- chalcopyrite silver aluminum disulfide (No. 122): revPBE+D3 atomic volume 20.5 A^3/atom; vs lab value: volume 20.80 Å³/atom (diffraction)
- α-PbAlO(BO3): B3LYP K_0 76 GPa